DFT results

- Ga2NP (space group Pmn2_1, No. 31): PET-OMAD-S (machine-learned potential) volume 15.2 Å3/atom
- Ge4SPoTe2 (space group Fmm2), +0.8% biaxial strain in the (001) plane: DFT-HSE06 (remark: doubtful: the cell may not be fully relaxed) volume 27.3 Å3/atom
- Ni6CrSb (space group P4/mmm, No. 123), uniaxial [110] strain of +0.8%: DFT-PBEsol volume 11.6 Å3/atom
- cubic antiperovskite SnBa3O: DFT (LDA) volume 30.3 Å3/atom; vs observed: volume = 32.34 Å³/atom (diffraction)
- Ag6Au2Fe (space group C2/m, No. 12): DFT-r2SCAN volume 17.0 Å3/atom
- Ag2Pd5Mg (space group I4/mmm, No. 139): DFT-HSE06 volume 15.7 Å3/atom
- La3MgN (space group Pmmm, No. 47), (010) plane strained biaxially by -1%: PET-OMat-S (machine-learned potential) volume 27.5 Å3/atom
- CsSbN2 (space group Fd-3m), at 4 GPa: DFT-HSE06 volume 21.0 Å3/atom
- HfLa2CaO6 (space group P-6m2, No. 187): DFT (LDA) volume 15.4 Å3/atom
- Li3Y3Pd2PtSi3 (space group Imm2): DFT-r2SCAN volume 16.6 Å3/atom
- InAlPd2Ta2 (space group P-4m2, No. 115): SevenNet-l3i5 (machine-learned potential) volume 19.2 Å3/atom
- C8H26Al2N4 (space group P-1, No. 2), pressure: 3 GPa: rVV10 volume 7.1 Å3/atom